Calculated properties

Compound  Space group  Case  Theory  Cell volume per atom [Å3/atom]  experiment
monoclinic MoWO6  P21/m  +3% biaxial strain parallel to (001)  rev-vdW-DF2  13.0  -
NbBiI  P3m1  -  PBE+D3(BJ)  26.7  -
monoclinic ZnHg2Te3  C2  -  PBE+D3(BJ)  28.8  -
orthorhombic SnRb2O2  P212121  -1% biaxial strain parallel to (001)  PET-OMat-S+D3(BJ) (machine-learned potential)  23.7  unstrained SnRb2O2 (P212121): volume = 24.10 Å³/atom (diffraction)
trigonal GaIn2P3  P3m1  uniaxial [0001] strain of +0.75%  GFN1-xTB (tight binding)  25.0  -
orthorhombic Zr2HfO6  Immm  external pressure of 1.5 GPa  PBEsol  10.7  -
tetragonal CrWCN  I-4m2  external pressure of 2 GPa  SevenNet-0 (machine-learned potential)  9.8  -
trigonal Al2PAs  P3m1  -2% biaxial strain parallel to (0001)  GFN1-xTB (tight binding)  20.9  -
tetragonal SnPbAg2Te4  I-4  -0.8% biaxial strain parallel to (001)  PBE  38.3  -
VAl2Ge  P4/mmm  -  r2SCAN  14.8  -
cubic MgCa2Li  Fm-3m  -0.5% biaxial strain parallel to (001)  PET-OMAD-S (machine-learned potential)  30.2  -
Ag3Sb  Pmm2  +1% biaxial strain in the (100) plane  PBE  20.3  unstrained Ag3Sb (Pmm2): volume = 18.69 Å³/atom (diffraction)